{"formula": "MoW3S4Te3Se", "sg": "Pm", "xc": "rev-vdW-DF2", "orientationally averaged effective hole mass (harmonic average) [m_0]": 1.243, "E_mix (ref. W3MoS4Se4 and W3MoS4Te4, both Pm) [meV/atom]": -8.488}
{"formula": "GaIn2AsSb2", "sg": "P3m1", "xc": "PET-OMat-S (machine-learned potential)", "mean atomic volume [Å³ per atom]": 32.1}
{"formula": "spinel Ni3S4", "xc": "PW91", "electronic density of states near the Fermi level (within about 0.4 eV) [states/eV per atom]": 0.615}
{"formula": "BP", "sg": "P-6m2", "case": "two-dimensional (2D) nanosheet, 3-layer slab", "xc": "rev-vdW-DF2", "EA [eV]": 4.47}
{"formula": "W2MoS3Se3", "case": "sheet", "xc": "DFT (r2SCAN)", "remark": "doubtful", "E_vac − E_VBM [eV]": 5.55}
{"formula": "Co3S4", "sg": "Fd-3m", "case": "Se_S, 6.25% Se-doped", "xc": "DFT-LDA", "electronic density of states near the Fermi level (within about 0.4 eV) [states/eV per atom]": 0.538}
{"formula": "AlGa5N6", "sg": "Cm", "case": "neutral V_Ga (site 4 of 5), supercell size: 36 atoms", "xc": "DFT (PBEsol)", "total spin magnetic moment of the cell [Bohr magnetons]": 3, "maximum local spin moment [Bohr magnetons]": 0.441}
{"formula": "Nb2YLaO8", "sg": "C2", "xc": "r2SCANh", "calculated widest gap in the density of states around E_F [eV]": 5.029, "calculated HOMO-LUMO gap [eV]": 5.029}
{"formula": "Sn2Si4CGe5", "sg": "P1", "case": "In_Sn (site 1 of 2), 1 out of 4", "xc": "DFT (PBEsol)", "remark": "doubtful: it includes the strain energy of another functional's geometry", "substitution energy E_sub [eV]": 0.08}
{"formula": "AlAgTe2", "sg": "R-3m", "case": "(11-20)-oriented surface, 4.1 Å thick layer", "xc": "DFT (PBE)", "surface energy per unit area [J m⁻²]": 0.00}
{"formula": "FeNi3", "sg": "Pmmn", "case": "(100)-oriented surface, 8.0 Å thick layer", "xc": "PW91", "workfunction [eV]": 4.93}
{"formula": "half-Heusler SnAuY", "case": "(110)-oriented surface, 11.7 Å thick layer", "xc": "DFT (PBEsol)", "surface energy per unit area [J m⁻²]": 1.41}
{"formula": "antiferrodistortive TiSrO3", "xc": "r2SCAN+D3(BJ)-ATM", "mean atomic volume [Å³ per atom]": 11.8, "observed": "volume 11.84 Å³/atom (diffraction)"}
{"formula": "zinc-blende AlN", "case": "(110)-oriented surface, 6.2 Å thick layer", "xc": "DFT (PBEsol)", "remark": "doubtful: it includes the strain energy of another functional's geometry", "surface energy per unit area [J m⁻²]": 2.37}
{"formula": "Ge3Sb2Se6", "sg": "Cm", "case": "Sn_Sb (site 1 of 2), 1 out of 6", "xc": "rVV10", "substitution energy E_sub [eV]": -0.79}
{"formula": "K3ClI2", "sg": "C2/m", "case": "neutral Cl vacancy, under +2.4% of biaxial strain in the (11-20) plane (on the ordered crystal's own axes), 24-atom cell, from the pure elements", "xc": "DFT-LDA", "E_form [eV]": 4.72}